Simulation summary

FeMnLiO₄ (Imma, orthorhombic) was studied in r2SCAN, where its bulk modulus K equals 135 GPa.
La3Au3Sb4 (I-43d) was studied in Boltzmann equation in r2SCAN, where its relative coherence contribution to the lattice thermal conductivity at 300 K (BTE, r2SCAN) equals 8.88 %, its κL,max/κL,min at 300 K (r2SCAN, BTE) equals 1.00, its lattice thermal conductivity along the least conductive direction at 300 K (BTE, r2SCAN) equals 1.51 W/(m K), its average phonon linewidth-to-frequency ratio at 300 K from the Boltzmann transport equation with r2SCAN equals 1.63 % and its κl,avg (300 K, phonon BTE, r2SCAN) equals 1.51 W/(m K).
Within r2SCAN+D4, Au₂Sb₃ (P6₃/mmc, hexagonal) is found to have a total magnetic moment per atom of 0.00 μB per atom.
CsCeCuS3 (Cmcm) was studied in Boltzmann equation in r2SCAN+rVV10, where its coherence fraction κC/(κP + κC) at 300 K in vdW-corrected r2SCAN equals 5.35 %, its κL,max/κL,min at 300 K (r2SCAN, BTE) equals 2.96, its lattice thermal conductivity along the least conductive direction at 300 K (BTE, r2SCAN) equals 1.10 W/(m K), its mean relative phonon linewidth at 300 K (dispersion-corrected r2SCAN) equals 2.4 % and its κl,avg (300 K, phonon BTE, r2SCAN) equals 2.30 W/(m K).
Within G0W0 from r2SCAN, cristobalite-type BPO₄ is found to have a computed minimum direct gap minus fundamental gap from G0W0, excluding exciton binding of 0.35 eV.
Sc₃As₂Se (Pmmn, orthorhombic) was studied in r2SCAN, where its volume equals 20.5 Å^3/atom.
Within r2SCAN with independent particles and HSE06's gap, at long wavelengths, BaBiO₄B (Pnma, orthorhombic) is found to have an independent-particle birefringence Δn in the long-wavelength limit of 0.099 and a n(0) (IPA) of 1.93.
GaZn₂Ti₃ (Cmmm, orthorhombic) (wavelength: 555, thickness: 200) was studied in PBEsol, where its smallest principal plasma frequency ħω_p equals 3.18 eV, its ratio of the second-largest to the largest principal plasma energy equals 1, its power reflection coefficient at 555 nm equals 52 %, its LSPR quality factor −ε′/ε″ (λ = 555 nm) equals 0.00, its lightness index L* equals 77 and its a* (+ red, − green) equals 0.00.
Within PBEsol, NiSc (Pm3̄m, cubic) is found to have a calculated density of 5.66 g/cm^3, a formation energy with respect to competing phases of -48 meV/atom and a density of states at the Fermi level of 0.67 per eV per atom.
Within r2SCAN, a (011̄1) slab of Ni₂Fe₇ (P3̄m1, trigonal) is found to have a vacuum work function of 3.84 eV.
A (0001) slab of Cu₄KSb₂ (R3̄m, rhombohedral) was studied in r2SCAN+rVV10, where its vacuum work function equals 1.59 eV.
In experiments on Ni3Ta2S8 (Pbam), the volume is 18.10 Å³/atom (diffraction). Within r2SCAN+rVV10, Ni₃Ta₂S₈ (Pbam, orthorhombic) is found to have a volume of 18.2 Å^3/atom.
ordered Hg₀.₅Zn₀.₅SiAs₂ (I4̄, tetragonal) was studied in r2SCAN+rVV10, where its computed band gap equals 1.11 eV.
Within optB86b-vdW, IrTa₈ (I4/mmm, tetragonal) is found to have a volume of 17.4 Å^3/atom.
Experimentally, ZnSnP2 (I-42d) has a band gap of 1.66 eV (chalcopyrite, at Γ), a band gap of 1.45 eV (298 K) and a density of 4.52 g/cm³ (chalcopyrite, 298 K, X-ray). Within HSE06, chalcopyrite ZnSnP2 (I-42d) is found to have a computed minimum direct energy gap of 1.69 eV, a computed electronic band gap Eg with SOC included of 1.66 eV, a calculated density of 4.48 g/cm^3 and a formation energy with respect to competing phases of -18 meV/atom.
Within HSE06, MgCaS₂ (R3̄m, rhombohedral) is found to have a formation enthalpy of -1.93 eV atom⁻¹.
NbPrO₄ (C2/c, monoclinic) was studied in r2SCAN, where its lattice contribution to the thermal conductivity at 300 K, maximized over direction (Boltzmann equation, r2SCAN functional) equals 4.25 W/(m K).
As measured, UO2F2 (R-3m) has a formation enthalpy of -1653.5 kJ/mol (single crystal, 298.15 K, solution calorimetry). Within HSE06+D3, UO2F2 (R-3m) is found to have a formation enthalpy of -3.42 eV atom⁻¹.
Within r2SCAN+rVV10, HgCd2Se3 (Cc) is found to have a total magnetic moment per atom of 0.00 μB per atom.
Within HSE06+D3, 3R-MoS₂ (R3m, rhombohedral) is found to have a total magnetic moment per atom of 0.00 μB per atom.
Within r2SCAN+rVV10, β-AuSe (remark: without scattering by electrons) is found to have a κph,a (300 K, r2SCAN BTE) of 2.22 W/(m K), a BTE-calculated b-direction phonon thermal conductivity κph at 300 K in r2SCAN of 12.93 W/(m K), a r2SCAN BTE lattice thermal conductivity along c at 300 K of 6.08 W/(m K), an average LTC at 300 K excluding isotope scattering, from r2SCAN Boltzmann transport calculations of 7.02 W/(m K) and a lattice contribution to the thermal conductivity at 300 K, maximized over direction (Boltzmann equation, r2SCAN functional) of 12.93 W/(m K).
Bi₅InCd₂ (Cm, monoclinic) was studied in Meep, on r2SCAN+rVV10, where its polarization extinction ratio (PER) of the wire grid at 193 nm equals 4.5 dB and its TM transmittance of the wire-grid polarizer at 193 nm equals 27 %.
Al₄Fe₂O₉ (P3̄c1, trigonal) was studied in r2SCAN+U, where its formation enthalpy equals -2.79 eV atom⁻¹.
Within r2SCAN+rVV10, with independent particles, ZnZr₂Sb₃ (P4̄m2, tetragonal) is found to have an imaginary refractive index k of the film at 193 nm of 2.46 and a film refractive index at 193 nm of 1.28.